Al6Co4NbTa (space group I4/mmm, No. 139) was studied in DFT-LDA, where its V/N equals 12.6 A^3/atom.

Within DFT (PBEsol), CoRh5 (space group P4/mmm, No. 123) is found to have a V/N of 13.0 A^3/atom.

Ta2Ti2W (space group I4mm, No. 107) was studied in r2SCAN meta-GGA, where its V/N equals 17.1 A^3/atom.

Within AM05, BaNa4P2 (space group R-3m, No. 166) is found to have a V/N of 25.3 A^3/atom.

Within SOGGA11, GeRh2Sb (space group Pmc2_1, No. 26) is found to have a V/N of 17.3 A^3/atom.

Ca2Ru (space group Fm-3m) was studied in PET-OMAD-S (machine-learned potential), where its V/N equals 25.7 A^3/atom.

Within DFT (PBEsol), Au2SbSn (space group R-3m, No. 166) is found to have a V/N of 22.5 A^3/atom.

Within HSE06 hybrid DFT, NiRhTi2 (space group P4/mmm, No. 123) is found to have a V/N of 13.9 A^3/atom.

Within r²SCAN+rVV10, Cd2MgO5Zn2 (space group R3m, No. 160) (+2% biaxial strain in the (10-10) plane) is found to have a V/N of 13.5 A^3/atom.

Within PET-MAD-S 1.6 (machine-learned potential), Ta2Ru (space group P-3m1) is found to have a V/N of 16.3 A^3/atom.

Within DFT (PBEsol), C15 Co2Zr is found to have a V/N of 13.1 A^3/atom. Experimentally, it has a volume of 13.89 Å³/atom (diffraction).

Within HSE06 hybrid DFT, AuBa2Pt (space group Amm2, No. 38) (at 6 GPa) is found to have a V/N of 28.2 A^3/atom.

Within HSE06 hybrid DFT, AuNiPdSn2 (space group P3m1, No. 156) (-0.5% biaxial strain in the (10-10) plane) is found to have a V/N of 18.2 A^3/atom.

Al3AsSb2 (space group Imm2, No. 44) was studied in DFT (PBEsol), where its V/N equals 26.9 A^3/atom.

Within optB88-vdW, L12 Ir3V is found to have a V/N of 14.2 A^3/atom. Measurements on it find a volume of 13.83 Å³/atom (diffraction).

strontium aluminate (space group Ama2, No. 40) was studied in MS1, where its V/N equals 14.0 A^3/atom. As measured, SrAl2O4 (P21) has a volume of 13.71 Å³/atom (diffraction).

Within DFT (PBEsol), AgPd (space group Fddd, No. 70) is found to have a V/N of 15.5 A^3/atom.

Within DFT (PBEsol), barium sulfate (space group I4_1/amd, No. 141) is found to have a V/N of 15.8 A^3/atom. As measured, BaSO4 (Pnma) has a volume of 14.45 Å³/atom (diffraction).

C2MoSiTi2 (space group P-6m2, No. 187) was studied in DFT (PBEsol), where its V/N equals 11.7 A^3/atom.

Within MS2, NiAs-type CuSn is found to have a V/N of 18.1 A^3/atom. Measurements on it find a volume of 19.33 Å³/atom (diffraction).

CoSiSr (space group P4/nmm, No. 129) was studied in r²SCAN+rVV10, where its V/N equals 22.5 A^3/atom.

Within HSEsol, Fe2Pd3Zn (space group P4/mmm, No. 123) is found to have a V/N of 13.7 A^3/atom.

Within DFT-LDA, IrSi2Y2 (space group P4/mbm, No. 127) is found to have a V/N of 18.1 A^3/atom.

Within PET-OMat-S (machine-learned potential), Be4CdTe5 (space group I-4m2) (-1.6% uniaxial strain along [001]) is found to have a V/N of 25.0 A^3/atom.